Crystal & Space group & Functional & Remark & Formation energy per atom [eV atom⁻¹] & lab value \\
\hline
SnZrScN & No. 187 & BEEF-vdW & - & -1.18 & - \\
Ir$_{3}$ScB$_{2}$ & No. 191 & DFT-HSE06 & - & -0.79 & - \\
In$_{4}$NP$_{2}$As & No. 156 & DFT-PBEsol & - & -0.01 & - \\
AgBa$_{2}$O$_{2}$I & No. 166 & DFT-PBEsol & - & -1.96 & - \\
ordered Al$_{0.5}$Ga$_{0.5}$S & No. 8 & r²SCAN+D3(BJ) & - & -0.93 & - \\
AlMg$_{3}$B$_{8}$ & No. 191 & DFT-PBEsol & - & -0.15 & - \\
NiAlP & No. 129 & DFT-PBEsol & - & -0.49 & - \\
MgSrSe$_{2}$ & No. 166 & DFT-r2SCAN & - & -1.86 & - \\
Nb3Cu2Al & P4/mmm & PET-OMat-S (machine-learned potential) & - & -0.05 & - \\
CdCsAs & No. 12 & DFT-PBEsol & - & -0.32 & - \\
ordered Mg$_{0.5}$Zn$_{0.5}$Cu & No. 123 & DFT-r2SCAN & - & -0.07 & - \\
YTaO$_{4}$ (yttrium tantalate) & No. 36 & SevenNet-l3i5 (machine-learned potential) & - & -3.18 & YTaO4 (M' monoclinic, P2/c): formation enthalpy = -2067 kJ/mol (powder, 298 K, oxide melt solution calorimetry with literature oxide enthalpies) \\
Al$_{4}$NiPt$_{2}$Ru & No. 65 & BLYP & doubtful: it includes the strain energy of another functional's geometry & -0.80 & - \\
Al$_{3}$PSb$_{2}$ & No. 25 & DFT-r2SCAN & - & -0.37 & - \\
ordered Mg$_{0.2}$Cd$_{0.8}$Se$_{0.2}$S$_{0.8}$ & No. 82 & PBEsol+D3(BJ) & doubtful: it includes the strain energy of another functional's geometry & -0.78 & - \\
NbHfCo$_{4}$Si$_{4}$ & No. 65 & r²SCAN+rVV10 & - & -0.61 & - \\